Q: What does r2SCAN give for Bi2CoMn4 (space group I4/mcm, No. 140)?
A: The density is 8.69 g/cm³, the energy above competing phases is 95 meV/atom, the cohesive energy is 3.20 eV/atom and the states at Fermi level is 0.35 per eV per atom.

Task: estimate the r2SCAN result for V15IrTiMg31O72 (space group P3, No. 143).
Answer: theoretical band gap 1.23 eV

Task: estimate the r²SCAN+rVV10 result for MnVW6Se16 (space group Amm2).
Answer: energy of formation -0.61 eV per atom

Task: estimate the r2SCAN result for NbTa (space group Cmmm, No. 65).
Answer: energy of formation 0.00 eV per atom

Q: What does r2SCAN give for Rh5Ge3 (space group R-3m, No. 166)?
A: The shear modulus is 65 GPa and the Young's modulus is 176 GPa.

Task: estimate the HSE06+D3 result for Al2GeSe (space group I-42d, No. 122).
Answer: volume 22.9 Å³ per atom

Q: What does r2SCAN give for InNi2Sc2 (space group P4/mbm, No. 127)?
A: The bulk modulus is 107 GPa.

Q: What does HSE06 give for Pb2SnO4 (space group P42/mbc)?
A: The net moment is 0.00 μB per atom.

Q: What does r²SCAN+rVV10, against HSE06's band edges give for H in an interstitial position (H(i)) in Be3ZnTe4 (space group P63mc, No. 186)?
A: The defect's donor level, below the conduction-band bottom is 1.86 eV, the defect's acceptor level, above the valence-band top is 0.63 eV, the defect's deepest level, from the nearer band edge is 0.63 eV and the formation energy of interstitial H⁺ at the valence-band top is 1.59 eV.

Q: What does r2SCAN give for Al9Ir9Ba2 (space group P4/nmm, No. 129)?
A: The bulk modulus is 66 GPa.

Task: estimate the the study of a defect (r²SCAN+rVV10, against HSE06's band edges, with one trapped carrier's self-interaction removed) result for Li replacing Mg (Li(Mg)) in CdMg2Te3 (space group Cc, No. 9).
Answer: dopant's formation energy in mid-gap 0.19 eV

Task: estimate the r2SCAN result for AuTi2N (space group P63/mmc, No. 194).
Answer: bulk modulus 191 GPa

Q: What does r2SCAN give for HfAg3NaTe4 (space group P-43m, No. 215)?
A: The density is 5.86 g/cm³, the energy above competing phases is 6 meV/atom and the cohesive energy is 3.38 eV/atom.

Task: estimate the the study of a defect in HSE06 (with r²SCAN's lattice and size correction) result for interstitial H in CuTaO3 (space group R-3c).
Answer: formation energy of interstitial H⁺ at the valence-band top, from H2 gas, by HSE06 -0.25 eV

Q: What does r2SCAN give for TiHf3Li8N8 (space group P-1, No. 2)?
A: The energy of formation is -1.32 eV per atom.

Q: What does the study of a defect (r²SCAN, against HSE06's band edges) give for F replacing O (F(O)) in TiNdO2N (space group P212121, No. 19)?
A: The defect's formation energy in mid-gap, under the growth that favours it is 0.16 eV.

Q: What does the study of a defect (r²SCAN, against HSE06's band edges) give for Mg on Al's site in AlSiP (space group R3m)?
A: The defect's formation energy in mid-gap, under the growth that favours it is 0.46 eV.

Q: What does HSE06 give for TiSn2O6 (space group Cmm2)?
A: The theoretical band gap is 3.71 eV.

Q: What does r2SCAN give for Pb2Hf4O11 (space group P-1)?
A: The volume is 13.2 Å³ per atom.

Task: estimate the r2SCAN result for Sn3IrY5 (space group P63/mcm, No. 193).
Answer: density 6.83 g/cm³, energy above competing phases 11 meV/atom, cohesive energy 5.04 eV/atom and states at Fermi level 0.30 per eV per atom

Q: What does r2SCAN give for AlGaMgO4 (space group P4122, No. 91)?
A: The theoretical band gap is 4.47 eV.

Task: estimate the r2SCAN result for BeNi (space group Pm-3m, No. 221) (spin-paired calculation).
Answer: shear modulus 70.8 GPa and Young's modulus 190 GPa
As measured, BeNi (Pm-3m) has a Young's modulus of 186 GPa.

Task: estimate the r2SCAN result for TiHf6ScN10 (space group Cm, No. 8).
Answer: energy of formation -1.88 eV per atom

Task: estimate the r2SCAN result for PtRu (space group R-3m, No. 166).
Answer: shear modulus 105 GPa and Young's modulus 282 GPa